Simulation summary

ZrPtAg in I4mm
functional: r2SCAN
remark: without LO-TO splitting
top zone-centre optical mode: 207 1/cm

NiCuSn4 in P4/mmm
functional: r2SCAN
density of states within about 0.4 eV of the Fermi energy: 0.386 states/eV per atom

cubic titanium monocarbide, +0.75% uniaxial strain along [001]
functional: r²SCAN+rVV10
bulk resistivity × MFP, c direction: 23.22 10⁻¹⁶ Ω m²
E(ε) − E(0): 0.829 meV per atom
σ (uniaxial, tension positive): 3.522 GPa

Cu3Au-type SnNi$_{3}$, +1.6% uniaxial strain along [001]
functional: HISS
remark: without LO-TO splitting
top zone-centre optical mode: 263 1/cm

wakefieldite (yttrium orthovanadate)
functional: PBEsol
min. optical phonon freq. at Γ (imag. as negative): 88.90 1/cm
average κ$_{L}$ at 300 K: 8.579 W/m·K
κ$_{ph}$(300 K) perpendicular to the c axis: 7.537 W/m·K
phonon thermal conductivity along the c-axis at 300 K: 10.66 W/m·K
average lattice thermal conductivity of the isotopically pure crystal at 300 K: 8.587 W/m·K
lab value: thermal conductivity = 9.6 W/(m K) (zircon, single crystal, along a, 300 K, undoped), thermal conductivity = 8.9 W/(m K) (in the basal plane, 295 K, quasi-one-dimensional flash method), thermal conductivity = 9.5 W/(m K) (single crystal, along c, undoped, approximate literature average)

Y$_{4}$Ba$_{3}$O$_{9}$ in R3
functional: PBEsol
highest phonon frequency at q = 0 for the cell used in the calculation: 646.4 1/cm

Th$_{2}$As$_{2}$Se in P$\bar{3}$m1
functional: r2SCAN
C33: 77.24 GPa
C44: 46.66 GPa
Poisson's ratio (Voigt–Reuss–Hill average): 0.386
polycrystalline P-wave velocity: 3.543 km/s
transverse sound velocity v$_{t}$ of the polycrystalline aggregate: 1.528 km/s
Debye temperature from elastic wave velocities: 170.0 K

Al$_{3}$CuAs$_{2}$S$_{2}$ in P$\bar{4}$m2
functional: MACE-MPA-0 (machine-learned potential)
E$_{f}$: -0.61 eV atom⁻¹

cadmium germanium nitride in R3m
functional: PET-OMat-S (machine-learned potential)
remark: doubtful: it includes the strain energy of another functional's geometry
E$_{f}$: 0.28 eV atom⁻¹

RuW$_{2}$Ti in Immm
functional: PBEsol
bulk modulus: 271 GPa

NbLaCa$_{2}$O$_{6}$ in R$\bar{3}$
functional: mBEEF
harmonic mean of the directional hole effective masses: 3.391 m0

strontium yttrium niobate in C2/m
functional: PBEsol
low-frequency dielectric constant: 41.4
lab value: Sr2YNbO6 (P21/c): static permittivity = 32 (ceramic, microwave frequency)